chi-WCo3 by DFT (r2SCAN) (remark: without LO-TO splitting) → highest phonon wavenumber at q = 0 (without LO–TO splitting) 299 1/cm
wurtzite-derived Mg2SbN3, -0.8% uniaxial strain along [001] by DFT (r2SCAN) (remark: without LO-TO splitting) → highest phonon wavenumber at q = 0 (without LO–TO splitting) 750 1/cm
ilmenite-type ZnSnO3 [R-3], +3.6% uniaxial strain along [0001] by WC (remark: without LO-TO splitting) → highest phonon wavenumber at q = 0 (without LO–TO splitting) 589 1/cm
B3GaP4 [P3m1] by MACE-MPA-0 (machine-learned potential) (remark: without LO-TO splitting) → highest phonon wavenumber at q = 0 (without LO–TO splitting) 614 1/cm
Lu3AgO6 [P-1] by hybrid DFT (HSE06) (remark: without LO-TO splitting) → highest phonon wavenumber at q = 0 (without LO–TO splitting) 638 1/cm
SnSbAsO6 [P312] by MACE-MPA-0 (machine-learned potential) (remark: without LO-TO splitting) → highest phonon wavenumber at q = 0 (without LO–TO splitting) 635 1/cm
caesium silver indium chloride double perovskite by PBEsol+D4 (remark: without LO-TO splitting) → highest phonon wavenumber at q = 0 (without LO–TO splitting) 285 1/cm; vs measured: highest zone-centre phonon 298 cm⁻¹ (powder, Raman spectroscopy)
Nb4Mo3Pt [Pmmm], +1.5% biaxial strain in the (001) plane by DFT-PBEsol (remark: without LO-TO splitting) → highest phonon wavenumber at q = 0 (without LO–TO splitting) 248 1/cm